Simulation summary

Q: What does DFT (PBEsol) give for zinc-blende InP [F-43m] (+1% uniaxial strain along [111])?
A: The longitudinal speed of sound in a polycrystal is 4.776 km/s, the transverse speed of sound in a polycrystal is 2.606 km/s and the elastic Debye temperature is 294.1 K.
In experiments on unstrained InP (F-43m), the longitudinal speed of sound is 5.13 km/s and the Debye temperature is 321 K. In experiments on unstrained InP (zincblende, F-43m), the transverse speed of sound is 3.1 km/s (300 K).

Q: What does PET-OMAD-S (machine-learned potential) give for B2 AlIr [Pm-3m]?
A: The longitudinal speed of sound in a polycrystal is 5.271 km/s, the transverse speed of sound in a polycrystal is 2.888 km/s and the elastic Debye temperature is 404.1 K.

Task: estimate the PET-OMAD-S (machine-learned potential) result for antifluorite K2Se [Fm-3m].
Answer: longitudinal speed of sound in a polycrystal 3.337 km/s, transverse speed of sound in a polycrystal 1.807 km/s and elastic Debye temperature 180.6 K

Q: What does DFT (PBE) give for β-HgS [F-43m]?
A: The longitudinal speed of sound in a polycrystal is 3.157 km/s, the transverse speed of sound in a polycrystal is 1.483 km/s and the elastic Debye temperature is 165.7 K.
Experimentally, HgS (cinnabar, P3121) has a longitudinal speed of sound of 2.4 km/s and a transverse speed of sound of 1.27 km/s. Experimentally, HgS (phase not stated) has a Debye temperature of 152 K (calorimetric, extrapolated to 0 K).

Task: estimate the DFT (PBEsol) result for MgO (magnesium oxide) [Fm-3m].
Answer: longitudinal speed of sound in a polycrystal 9.611 km/s, transverse speed of sound in a polycrystal 5.964 km/s and elastic Debye temperature 930.0 K
Experiment gives MgO (Fm-3m) a longitudinal speed of sound of 9.699 km/s (rock salt, 298 K, Hill average from single-crystal constants, ultrasonic pulse), a transverse speed of sound of 5.9974 km/s and a Debye temperature of 946 K (periclase, single crystal).

Q: What does PET-OMAD-S (machine-learned potential) give for zinc-blende InAs [F-43m]?
A: The longitudinal speed of sound in a polycrystal is 4.003 km/s, the transverse speed of sound in a polycrystal is 2.173 km/s and the elastic Debye temperature is 236.9 K.
When it is measured, the longitudinal speed of sound is 4.28 km/s, the transverse speed of sound is 2.35 km/s and the Debye temperature is 249 K (bulk value).

Task: estimate the MACE-MPA-0 (machine-learned potential) result for RuRhAgAl [F-43m].
Answer: longitudinal speed of sound in a polycrystal 4.940 km/s, transverse speed of sound in a polycrystal 2.315 km/s and elastic Debye temperature 315.3 K

Q: What does DFT (PBEsol) give for B4P3N [Cm]?
A: The longitudinal speed of sound in a polycrystal is 11.46 km/s, the transverse speed of sound in a polycrystal is 7.216 km/s and the elastic Debye temperature is 1094 K.

Task: estimate the MACE-MPA-0 (machine-learned potential) result for B2 CoAl [Pm-3m].
Answer: longitudinal speed of sound in a polycrystal 7.475 km/s, transverse speed of sound in a polycrystal 4.339 km/s and elastic Debye temperature 633.7 K
In experiments on it, the Debye temperature is 630 K (calorimetric, adiabatic low-temperature calorimetry).

Q: What does DFT (PBEsol) give for InAlP2 (indium aluminum phosphide) [P-4m2] (ε_[110] = -0.8%, uniaxial)?
A: The longitudinal speed of sound in a polycrystal is 5.859 km/s, the transverse speed of sound in a polycrystal is 3.199 km/s and the elastic Debye temperature is 375.1 K.

Task: estimate the PET-OMat-S (machine-learned potential) result for GeCoSi [F-43m].
Answer: longitudinal speed of sound in a polycrystal 5.876 km/s, transverse speed of sound in a polycrystal 2.916 km/s and elastic Debye temperature 404.6 K

Task: estimate the PET-OMAD-S (machine-learned potential) result for B2 TlMg.
Answer: longitudinal speed of sound in a polycrystal 2.543 km/s, transverse speed of sound in a polycrystal 1.138 km/s and elastic Debye temperature 133.4 K

Task: estimate the DFT (PBEsol) result for SnGe [F-43m] (+1.5% biaxial strain in the (001) plane).
Answer: longitudinal speed of sound in a polycrystal 4.035 km/s, transverse speed of sound in a polycrystal 2.341 km/s and elastic Debye temperature 251.9 K

Q: What does DFT-LDA give for BN [F-43m]?
A: The longitudinal speed of sound in a polycrystal is 16.20 km/s, the transverse speed of sound in a polycrystal is 10.60 km/s and the elastic Debye temperature is 1930 K.
Measurements on it find a longitudinal speed of sound of 16420 m/s, or 16.42 km/s (zinc blende, average calculated from measured elastic moduli), a transverse speed of sound of 10780 m/s (zincblende, orientational average, from measured elastic moduli) and a Debye temperature of 1700 K (zincblende).

Task: estimate the DFT (PBEsol) result for LuHf2B6 (lutetium hafnium boride) [R-3m].
Answer: longitudinal speed of sound in a polycrystal 7.142 km/s, transverse speed of sound in a polycrystal 4.674 km/s and elastic Debye temperature 706.3 K

Task: estimate the DFT (PBEsol) result for ZnSiN2 [R-3m] (+1.6% isotropic strain within the (0001) plane).
Answer: longitudinal speed of sound in a polycrystal 8.122 km/s, transverse speed of sound in a polycrystal 4.476 km/s and elastic Debye temperature 720.8 K

Task: estimate the DFT (PBEsol) result for TaNb [Pm-3m].
Answer: longitudinal speed of sound in a polycrystal 4.517 km/s, transverse speed of sound in a polycrystal 1.986 km/s and elastic Debye temperature 256.8 K
As measured, Nb0.5Ta0.5 (alloy, Im-3m) has a Debye temperature of 261 K.

Q: What does DFT (PBEsol) give for CsCl-type RuSi [Pm-3m]?
A: The longitudinal speed of sound in a polycrystal is 7.099 km/s, the transverse speed of sound in a polycrystal is 3.703 km/s and the elastic Debye temperature is 534.0 K.

Q: What does PET-OMat-S (machine-learned potential) give for AuAgIn [F-43m]?
A: The longitudinal speed of sound in a polycrystal is 2.494 km/s, the transverse speed of sound in a polycrystal is 0.242 km/s and the elastic Debye temperature is 29.00 K.

Q: What does PET-OMAD-S (machine-learned potential) give for Si4Ge3C [P-43m]?
A: The longitudinal speed of sound in a polycrystal is 6.440 km/s, the transverse speed of sound in a polycrystal is 3.533 km/s and the elastic Debye temperature is 448.2 K.

Task: estimate the DFT (PBEsol) result for TiSiC2 [P-4m2] (-1.6% biaxial strain in the (110) plane).
Answer: longitudinal speed of sound in a polycrystal 8.716 km/s, transverse speed of sound in a polycrystal 3.992 km/s and elastic Debye temperature 593.5 K

Q: What does DFT (PBEsol) give for HfTiH4 (hafnium titanium hydride) [P4/mmm]?
A: The longitudinal speed of sound in a polycrystal is 4.922 km/s, the transverse speed of sound in a polycrystal is 2.075 km/s and the elastic Debye temperature is 353.0 K.

Task: estimate the DFT-LDA result for Al4As3P [P-43m].
Answer: longitudinal speed of sound in a polycrystal 6.267 km/s, transverse speed of sound in a polycrystal 3.512 km/s and elastic Debye temperature 416.8 K

Q: What does DFT (PBEsol) give for zinc-blende GaSb?
A: The longitudinal speed of sound in a polycrystal is 4.054 km/s, the transverse speed of sound in a polycrystal is 2.331 km/s and the elastic Debye temperature is 252.2 K.
In the lab, it shows a longitudinal speed of sound of 4.26 km/s (298 K), a transverse speed of sound of 2.52 km/s and a Debye temperature of 266 K (zincblende, 300 K).